Benchmark for UCuSb2 (P4/nmm)

### Lattice constant c
| source | value | notes |
|---|---|---|
| PBEsol | 9.299 Å | calculated |
| expt. | 9.64 Å | - |